First-principles data

Crystal & Space group & System & Method & Remark & Result & measured \\
\hline
Ru & - & +2.25% equibiaxial strain in (10-10) & PBE & - & density of states within about 0.2 eV of the Fermi energy 0.893 states/eV per atom; average Fermi velocity 6.010 10⁵ m/s; strain energy 27.02 meV/atom; mean in-plane stress σ∥ (positive = tensile) 13.48 GPa & - \\
Na2MgSe2 (sodium magnesium selenide) & Ibam & under uniaxial strain of -1.2% in the [001] direction & PBEsol & - & longest Se bond length in the first coordination shell 3.275 angstrom; strain averaged over the two transverse directions 0.251 % & - \\
NbTaTi2Si4 (niobium tantalum titanium silicide) & Pmm2 & - & PET-MAD-S 1.6 (machine-learned potential) & without LO-TO splitting & ω_max(Γ) 429 cm-1 & - \\
δ-NbN & - & - & PBE & - & ΔEf -1.04 eV per atom & NbN (phase not stated): formation enthalpy = -235.9 kJ/mol (298 K) \\
Rh-Pb compound RhPb & P6_3/mmc & at the lattice parameters of RhSn & PBE & - & min. optical phonon freq. at Γ (imag. as negative) 117.4 cm-1 & - \\
rutile-type IrO2 & - & -3% axial strain along [110] at fixed cross-section & r²SCAN & - & density of states within about 0.2 eV of the Fermi energy 0.454 states/eV per atom; strain energy 17.67 meV/atom; uniaxial normal stress (compression negative) -18.45 GPa & - \\
YScN2 (yttrium scandium nitride) & P4/mmm & under uniaxial strain of -1.5% in the [100] direction & PBE & - & min. optical phonon freq. at Γ (imag. as negative) -182.8 cm-1 & - \\
Zn2SeTe & P3m1 & -1.5% biaxial strain in (11-20), no Poisson relaxation & PBEsol & - & mean nearest-neighbor separation 2.460 angstrom; distance from zinc to the closest atom in its first coordination shell 2.413 angstrom; longest Zn bond length in the first coordination shell 2.593 angstrom & - \\
LiBiTi2O6 & R3 & +2% biaxial strain in the (0001) plane, other dimensions held & r2SCAN+SOC & doubtful & average electron effective mass 1.40 m_0 & - \\
MgZn2O3 (magnesium zinc oxide) & C2 & C2 ordering, 50% unlike pairs & rigid-ion Morse (force field) & - & E_rel (reference: C2 ordering, 56% unlike pairs) -0.188 meV/atom & - \\
Pt6Si2Ge & P-6 & - & PBEsol & - & cell parameter a 6.549 angstrom; unit-cell edge length c 3.544 angstrom; mass density 16.39 g cm⁻³; mean nearest-neighbor separation 2.459 angstrom; distance from germanium to the closest atom in its first coordination shell 2.420 angstrom; longest Ge bond length in the first coordination shell 2.420 angstrom & - \\
Ta2AsP & P-6m2 & under uniaxial strain of +3% in the [11-20] direction & PBEsol & without LO-TO splitting & ω_max(Γ) 375 cm-1 & - \\
Ta5CrC3Si3 & Cm & - & SevenNet-0 (machine-learned potential) & - & ΔEf -0.41 eV per atom & - \\
Ru-Ni-Ga compound RuNiGa2 & P4/mmm & - & PBEsol & - & DOS at the Fermi level 0.341 states/eV per atom; average Fermi velocity 5.533 10⁵ m/s & - \\
InGaAlP3 (indium gallium aluminum phosphide) & Imm2 & +2% equibiaxial strain in (001) & PBE & - & hole effective mass (harmonic mean over directions) 0.221 m_0; strain energy 6.225 meV/atom; mean in-plane stress σ∥ (positive = tensile) 2.116 GPa & - \\
TaNbSb2 (tantalum niobium antimonide) & Imm2 & - & PBEsol & - & mass density 10.39 g cm⁻³; mean nearest-neighbor separation 2.772 angstrom; cell parameter a 3.687 angstrom; b lattice parameter 3.708 angstrom; unit-cell edge length c 12.10 angstrom; mean bond length between the Sb site and its 6 nearest neighbours 2.781 angstrom & - \\
Ag-Cu-Al compound Ag3Cu3Al2 & R-3m & -3.6% equibiaxial strain in (0001) & EAM (force field) & - & strain energy 20.07 meV/atom; mean in-plane stress σ∥ (positive = tensile) -6.057 GPa & - \\
Cu2Ge (copper germanide) & P6_3/mmc & under 6 GPa & PBE & - & volume 13.2 A^3/atom & - \\
ThSi (thorium silicide) & P6_3/mmc & wurtzite input cell & r²SCAN & - & volume 33.9 A^3/atom & ThSi (Pnma): volume = 24.08 Å³/atom (diffraction) \\
Sn2O3 & P21/c & - & HSE06@PBE & - & calculated Eg^dir 2.236 eV & - \\
D022-TiGa3 & - & -0.8% equibiaxial strain in (100) & PET-OMat-S (machine-learned potential) & - & volume 15.7 A^3/atom & unstrained TiGa3 (I4/mmm): volume = 15.67 Å³/atom (diffraction) \\
GaIn2BBi4 & P3m1 & - & PET-OMat-S (machine-learned potential) & - & Voigt–Reuss–Hill shear modulus 13.64 GPa; Hill-averaged Young's modulus 36.27 GPa; elastic tensor component C11 48.88 GPa; elastic tensor component C12 26.89 GPa; elastic tensor component C13 25.10 GPa; elastic tensor component C33 71.89 GPa & - \\
HfNb7C2N6 & Pmm2 & -3.6% equibiaxial strain in (100) & PBE & - & density of states within about 0.4 eV of the Fermi energy 0.426 states/eV per atom; strain energy 71.57 meV/atom; mean in-plane stress σ∥ (positive = tensile) -30.40 GPa & - \\
cubic diamond (C) & - & under 1.5 GPa & PET-OMAD-S (machine-learned potential) & - & Voigt–Reuss–Hill shear modulus 473.6 GPa; Hill-averaged Young's modulus 1039 GPa; elastic tensor component C11 968.1 GPa; elastic tensor component C12 161.0 GPa; elastic tensor component C44 527.0 GPa; Poisson's ratio (Hill) 0.097 & C (Fd-3m) at ambient pressure: shear modulus = 534 GPa, Young's modulus = 1140 GPa (single crystal, GHz ultrasonic interferometry), Poisson's ratio = 0.069 (isotropic average of measured elastic constants); C (cubic, Fd-3m) at ambient pressure: C12 = 125 GPa (single crystal); C (diamond, Fd-3m) at ambient pressure: C11 = 1076 GPa (300 K), C44 = 576 GPa (300 K) \\